Computed values

[DFT (PBE)] NiSi(0 0 1) surface (Pmmn, orthorhombic), 18.7 Å slab: WF = 4.64 eV; vs measured: NiSi (Pnma): work function 4.84 eV (approximate value)
[DFT (PBE)] MoN2W(1 0 0) surface (Imm2, orthorhombic), 7.2 Å slab: WF = 4.44 eV
[rev-vdW-DF2] 3R-NbSe2 (R3m, rhombohedral), two-dimensional crystal, 4-layer-thick film: WF = 5.75 eV; vs measured: NbSe2 (P63/mmc): work function 5.9 eV
[DFT (r2SCAN)] NiTh, (100)-oriented film, thickness ≈ 14 Å, Zr substituted for the outermost Th: WF = 3.05 eV